Computed values

BaHg2CdS4 (I222) | r²SCAN+rVV10 | E_f: -1.0 eV/atom
NaSrRhSi(001) slab (P4/nmm) | r²SCAN+rVV10 | surface energy σ: 0.4 J/m²
Mo2N3(0001) slab (P-3m1) | r²SCAN+rVV10 | work function φ: 7.1 eV
pyrochlore lanthanum dititanate (Fd-3m) | r²SCAN+U, scaled to measurement | Mn⁴⁺ ²E emission energy (r2SCAN+U): 1.91 eV
H3C–Si–O–Si–OH dimers | GGA-PBE | strain and steric energy: 0.08 eV per dimer | ionisation energy I: 4.12 eV
Cu: the Cu(100) surface with 1 O and 1 H added, structure 65b68d | Our DFT code (PBEsol) | energy change from the start: -0.94 eV
Hf2Ge (I4/mcm), (101) surface | r²SCAN | work function φ: 3.5 eV
ZrOF (P21/c) | r²SCAN+D4 | mean atomic volume: 14 Å3/atom
ThRhZn (Pnma) | r²SCAN | E_f: -0.8 eV/atom
cubic Laves phase CaIr2 | r²SCAN | net spin moment: 0.2 μB/atom
Al32In4N36:(Na–S) | HSE06 momentum matrix elements and transition energies | electron capture coefficient (radiative): 0.130 10⁻¹³ cm³/s
LaNiGe (P4/nmm) | r²SCAN+rVV10 | E_f: -0.7 eV/atom
beryllium-doped GaP with a dopant concentration of 10^17.4 cm⁻³, annealed at 375 °C after growth at 1000 °C, an anion share of 0 and a hydrogen partial pressure of 10^−1.5 bar | HSE (33% exact exchange) defect energies in mass action | log10 hole carrier concentration (cm-3): 17.36 | log10 of the compensating charge concentration in cm⁻³: 12.31 | log₁₀ solid solubility (cm⁻³): 18.83 | supersaturation expressed as a chemical potential difference: -0.687 eV
ZrNF (zirconium nitride fluoride) (R-3m) | r²SCAN+D4 | calculated band-gap energy: 2.4 eV
SnSe:Li ([Li] = 10^19.41 cm⁻³, growth temperature 610 °C, anion share 1) | Our DFT code (r²SCAN) | log10 hole carrier concentration (cm-3): 20.26 | log10 of the compensating charge concentration in cm⁻³: 14.91 | log₁₀ solid solubility (cm⁻³): 20.28 | supersaturation expressed as a chemical potential difference: -0.193 eV
EuNiC2 (Amm2), (111) surface | RPBE | dissociation barrier of adsorbed N2 (RPBE): 2.96 eV | dissociative adsorption barrier of gas-phase N2 (RPBE): 2.47 eV | RPBE dissociative adsorption energy of N2 (adjacent fragments): 1.21 eV | RPBE transition-state energy for N2 dissociation: 2.47 eV | RPBE molecular adsorption energy of N2: -0.49 eV
TlSbSe2 (C2/m) | r²SCAN+rVV10 | net spin moment: 0.0 μB/atom
Th2Ir2In(201) slab (P4/mbm) | RPBE | E_ads(O) from RPBE: -1.71 eV
LiWSbO6 (P312) | r²SCAN+rVV10 | E_f: -2.0 eV/atom
epsilon-bismuth oxide (Pccn) | r²SCAN | mean atomic volume: 18 Å3/atom [measured: volume = 17.62 Å³/atom (293 K, diffraction)]
CsBr2F (P4/mmm) | r²SCAN | density: 3.85 g cm⁻³
GeHCl2I structure | Quantum ESPRESSO (B86bPBE-XDM) | lattice binding energy: 60.9 kJ/mol
Ge: germanium with 4 O and 1 Sn added, and 1 Ge removed, structure 1abbd4 | Our DFT code (PBEsol) | energy change from the start: -0.64 eV
HfO2: monoclinic HfO2 with 2 O added, in charge state −2, structure 6408fd | Our DFT code (PBEsol) | energy change from the start: -0.30 eV